Calculated properties

TaNbMo$_4$P$_6$ (Cm), Sb-on-P substitution (site 2 of 3), 1 in 12
functional: r2SCAN
substitution energy E$_{sub}$: 2.7 eV

CoAgSb$_2$ (P-3m1), (10-10) face, 13.9 Å film
functional: PBEsol
electron work function: 4.6 eV

WMo3S6Se2 (P3m1), neutral Se vacancy (next to 3 W), 36-atom cell, from the pure elements
functional: PET-OMat-S (machine-learned potential)
remark: doubtful: it includes the strain energy of another functional's geometry
defect formation enthalpy ΔH$_f$: 2.4 eV

ditantalum silicide (Ta$_2$Si) (I4/mcm)
functional: LDA
D(E) averaged from about 0.4 eV below to about 0.4 eV above E$_F$: 0.601 states/eV per atom

LaCu$_4$Ni (Cmmm)
functional: LDA
mean atomic volume: 14 Å3/atom

CdHg$_2$SeTe$_2$ (P3m1), neutral antisite Te on the Se sublattice, 24-atom cell
functional: r2SCAN
mean radial displacement of the defect's first coordination shell (positive outward): 0.120 angstrom
maximum host-atom displacement: 0.137 angstrom

NbW$_3$S$_2$Se$_6$ (P3m1), neutral Se vacancy (site 5 of 6), 36-atom cell
functional: r2SCAN+D3(BJ)
D(E) averaged from about 0.4 eV below to about 0.4 eV above E$_F$: 0.241 states/eV per atom

LaB2C2 (P4/mbm)
functional: PBE+D3(BJ)
D(E) averaged from about 0.4 eV below to about 0.4 eV above E$_F$: 0.195 states/eV per atom

Ga$_2$BAsSb$_2$ (Imm2), (100) face, 7.9 Å film
functional: SevenNet-0 (machine-learned potential)
γ$_{surf}$: 0.3 J/m²

W$_4$SeTe$_7$ (Cm)
functional: rVV10
unit-cell parameter a: 29.01 angstrom
unit-cell parameter b: 3.565 angstrom
length of lattice vector c: 6.173 angstrom
conventional-cell β: 102.3 deg

SnPt$_2$S$_2$Se$_4$ (C2), nanosheet, 1 layer
functional: rev-vdW-DF2
CBM depth below vacuum: 4.5 eV

BiFe$_2$AlO$_6$ (R3), Ti-on-Bi substitution, 1 in 4
functional: PBE
remark: doubtful
total magnetization of the cell: 0.331 μB
largest single-site spin moment (m$_{max}$): 3.468 μB

wurtzite gallium(III) phosphide, S-on-P substitution, 1 in 18
functional: PBEsol
calculated largest energy gap near the Fermi level: 1.140 eV
calculated HOMO-LUMO gap: 0.000 eV
observed: GaP (P63mc): band gap 2.19 eV (nanostructure, film, 10 K, photoluminescence excitation)

MgHgZn$_2$S$_4$ (P3m1), neutral Hg vacancy, 32-atom cell
functional: PBE
mean radial displacement of the defect's first coordination shell (positive outward): -0.190 angstrom
maximum host-atom displacement: 0.225 angstrom

CdHgSTe (P2), Sb substituting for Te (next to 2 Cd and 2 Hg), 1 in 6
functional: PBE
unit-cell parameter a: 7.827 angstrom
unit-cell parameter b: 4.267 angstrom
length of lattice vector c: 10.08 angstrom
⟨d⟩ from the doped site to its 4 NNs: 2.869 angstrom
lattice volume change on a per-atom basis: -0.799 %

Sc$_2$Pt (Pnma), (001) face, 8.3 Å film
functional: PBEsol
electron work function: 2.5 eV

BAlN$_2$ (Pmn2$_1$), (100) face, 7.1 Å film
functional: PBE0@PBE
CBM depth below vacuum: 1.7 eV

GeSn$_5$N$_8$ (Pm)
functional: WC
calculated bandgap: 0.2 eV

CsRbGeF$_6$ (F-43m)
functional: PBE0@PBE
calculated largest energy gap near the Fermi level: 9.094 eV
calculated HOMO-LUMO gap: 9.094 eV

orthorhombic zinc monoantimonide, (010) face, 11.7 Å film
functional: PBE
VBM depth below vacuum: 4.4 eV

Ga$_4$Te$_3$S (P3m1), neutral antisite S on the Te sublattice (site 2 of 3), 32-atom cell
functional: PBEsol+D3(BJ)
calculated largest energy gap near the Fermi level: 0.294 eV
calculated HOMO-LUMO gap: 0.294 eV

Al$_2$SeS (R3m), nanosheet, 3 layers
functional: PBE+D3(BJ)
remark: doubtful
CBM depth below vacuum: 4.1 eV

IrInBi (F-43m), (110) face, 4.6 Å film
functional: LDA
electron work function: 4.6 eV

Pt$_2$GeSi (P2$_1$/m)
functional: LDA
remark: doubtful: it includes the strain energy of another functional's geometry
ΔH$_f$: -0.6 eV atom⁻¹